{"formula": "SnGeSi2O8", "sg": "P2/m, no. 10", "xc": "GGA-PBE", "average electron effective mass [m₀]": 0.28}
{"formula": "MnCoS", "sg": "P-43m", "xc": "SevenNet-l3i5 (machine-learned potential)", "volume [Å³/atom]": 13.0}
{"formula": "1T-SnSe2", "sg": "P-3m1", "xc": "PBE+D3(BJ)", "lattice parameter along the a axis [Å]": 3.841, "c [Å]": 6.008, "crystallographic density Dx [g/cc]": 5.984, "mean NN distance [Å]": 2.731, "distance from selenium to the closest atom in its first coordination shell [Å]": 2.731, "d_max from Se to its first coordination shell [Å]": 2.731, "lab value": "a = 3.81, c = 6.14 Å (single crystal), density = 6.01 g/cm³ (trigonal)"}
{"formula": "SnTiZn2O6", "sg": "R3, no. 146", "case": "+0.5% [0001] uniaxial strain", "xc": "PET-OMat-S+D3(BJ) (machine-learned potential)", "volume [Å³/atom]": 11.0}
{"formula": "InGa3Se4", "sg": "P3m1", "case": "-1.2% uniaxial strain along [11-20]", "xc": "revPBE+D3(BJ)", "volume [Å³/atom]": 25.7}
{"formula": "GaInNAs", "sg": "P3m1, no. 156", "xc": "GGA-PBEsol", "DOS within ~0.2 eV of EF [states/eV per atom]": 0.110}
{"formula": "MoWN2", "sg": "P-3m1, no. 164", "xc": "GGA-PBE", "ΔHf [eV per atom]": -0.31}
{"formula": "AlB3N4", "sg": "Imm2", "xc": "GFN1-xTB (tight binding)", "remark": "doubtful: it relaxed to a cell whose proportions differ from the given one's by over 8%", "calculated lowest direct bandgap [eV]": 1.501}
{"formula": "CdZr4GeC2", "sg": "P-6m2, no. 187", "xc": "PET-MAD-S 1.6 (machine-learned potential)", "lowest optical phonon frequency at Γ (imaginary shown as negative) [cm^-1]": 60.95}
{"formula": "Ge4S2SeTe", "sg": "Pm", "case": "+2% biaxial strain in the (001) plane, other dimensions held", "xc": "rev-vdW-DF2", "mean NN distance [Å]": 2.533, "distance from germanium to the closest atom in its first coordination shell [Å]": 2.432, "d_max from Ge to its first coordination shell [Å]": 2.804}
{"formula": "TaNbAl6", "sg": "C2/m", "case": "+2.4% biaxial strain in the (001) plane", "xc": "PET-MAD-S 1.6 (machine-learned potential)", "volume [Å³/atom]": 16.2}
{"formula": "YSeH", "sg": "P-6m2", "case": "+1.5% biaxial strain in the (0001) plane", "xc": "GGA-PBE", "static dielectric constant κ": 15.2}
{"formula": "HfSiC2", "sg": "P3m1, no. 156", "xc": "GGA-PBE", "harmonic mean of the directional hole effective masses [m₀]": 0.839}
{"formula": "BaSr2Ti3O9", "sg": "P4/mmm", "case": "+3% uniaxial strain along [110]", "xc": "HSE", "calculated lowest direct bandgap [eV]": 3.352}
{"formula": "zinc blende InN", "case": "biaxially strained by -1.5% in the (001) plane", "xc": "GGA-PBE", "remark": "without LO-TO splitting", "maximum zone-center phonon frequency (no LO-TO splitting) [cm^-1]": 448, "lab value": "InN (F-43m): highest zone-centre phonon = 457 cm⁻¹ (film, Raman scattering)"}
{"formula": "AlGa2InAs4", "sg": "Cm, no. 8", "case": "+1.5% [001] uniaxial strain", "xc": "LDA", "harmonic mean of the directional hole effective masses [m₀]": 0.074, "energy difference ΔE with respect to the unstrained lattice [meV atom⁻¹]": 1.642, "uniaxial normal stress (compression negative) [GPa]": 1.540}